r2SCAN+U predicts that SrNiTi(PO4)3 [R3] (remark: has imaginary modes; without LO-TO splitting) has a highest optical phonon frequency at Γ of 1185 cm^-1.
DFT-r2SCAN predicts that Al₃GaP₄ [P4̄3m] (remark: without LO-TO splitting) has a highest optical phonon frequency at Γ of 439 cm^-1.
DFT-r2SCAN gives Mg₃LaP₃ [P6₃/mmc] (remark: has imaginary modes; without LO-TO splitting) a highest optical phonon frequency at Γ of 441 cm^-1.
r2SCAN+rVV10 gives SnGe₃Te₄ [Pmn2₁] (remark: has imaginary modes; without LO-TO splitting) a highest optical phonon frequency at Γ of 140 cm^-1.
DFT-r2SCAN gives W₃Dy₂O₁₂ [C2/c] (remark: without LO-TO splitting) a highest optical phonon frequency at Γ of 957 cm^-1.
r2SCAN+rVV10 gives PbCPH₆Cl₃ [Pm] (remark: without LO-TO splitting) a highest optical phonon frequency at Γ of 3145 cm^-1.
r2SCAN+U predicts that AgFeSe₂O₈ [C2/m] (remark: without LO-TO splitting) has a highest optical phonon frequency at Γ of 948 cm^-1.
r2SCAN+rVV10 predicts that Mo₃Se₄S₂ [P3m1] (remark: without LO-TO splitting) has a highest optical phonon frequency at Γ of 457 cm^-1.
DFT-r2SCAN predicts that MnBPO [Pmc2₁] (remark: has imaginary modes; without LO-TO splitting) has a highest optical phonon frequency at Γ of 938 cm^-1.
r2SCAN+rVV10 gives CoPt3O8 [R-3m] (remark: without LO-TO splitting) a highest optical phonon frequency at Γ of 620 cm^-1.
Experiment gives Tl2TeS3 (Pnma) a highest zone-centre phonon of 342 cm⁻¹ (far-infrared spectroscopy). r2SCAN+rVV10 gives Tl₂TeS₃ [Pnma] (remark: without LO-TO splitting) a highest optical phonon frequency at Γ of 345 cm^-1.
DFT-r2SCAN predicts that LuBi2O4I [P4/mmm] (remark: without LO-TO splitting) has a highest optical phonon frequency at Γ of 545 cm^-1.